Crystal & Space group & System & Theory & Volume [Å³ per atom] & lab value \\
\hline
ceria (CeO2) & Fm-3m & +4.5% uniaxial strain along [111] & PBE & 13.8 & unstrained CeO2 (Fm-3m): volume = 13.20 Å³/atom (diffraction) \\